1. H$_3$Cu$_2$O$_3$Cl (R$\bar{3}$m), +2.4% isotropic strain within the (10$\bar{1}$0) plane: r²SCAN atomic volume 10.6 Å³/atom [experiment: unstrained H3Cu2O3Cl (R-3m): volume 10.50 Å³/atom (diffraction)]